Within rMS-RPBEl, InNi₂Pt (space group I4̄m2) is found to have a volume of 13.9 Å³ per atom.
BiCs₆SbS₆ (space group R3m) was studied in LDA, where its volume equals 33.7 Å³ per atom.
Hf4FeZn3 (space group P4/mmm) (spins alternating (110) planes) was studied in GGA-PBEsol, where its volume equals 16.6 Å³ per atom.
Al₅Ni₂Ta (space group I4/mmm) (at 6 GPa) was studied in PET-OMAD-S (machine-learned potential), where its volume equals 13.1 Å³ per atom.
Within GFN1-xTB (tight binding), Si2C3 (space group Imma) (+2.4% biaxial strain in the (010) plane) is found to have a volume of 11.6 Å³ per atom.
GaB4AsSb4 (space group Cm) (-1.2% biaxial strain in the (001) plane) was studied in GGA-PBEsol, where its volume equals 18.4 Å³ per atom.
When SrNbO3 (Pnma) is measured, the volume is 13.07 Å³/atom (diffraction). Within GGA-PBEsol, cubic perovskite SrNbO3 (space group Pm-3m) is found to have a volume of 13.0 Å³ per atom.
In the lab, CdO (Fm-3m) shows a volume of 12.94 Å³/atom (diffraction). monteponite (CdO) was studied in optB86b-vdW, where its volume equals 13.3 Å³ per atom.
Within rigid-ion Morse (force field), ZnCaO₂ (space group Pmmn) (biaxially strained by +2.4% in the (001) plane) is found to have a volume of 11.8 Å³ per atom.
InBiCl₆ (space group R3̄) was studied in r²SCAN, where its volume equals 27.0 Å³ per atom.
Within PET-MAD-S 1.6 (machine-learned potential), Hf2RhCu3 (space group P4mm) is found to have a volume of 15.2 Å³ per atom.
Pt₃Ti₂ (space group Cmcm) (uniaxial strain ε = +0.8% along [001]) was studied in PET-MAD-S 1.6 (machine-learned potential), where its volume equals 15.8 Å³ per atom.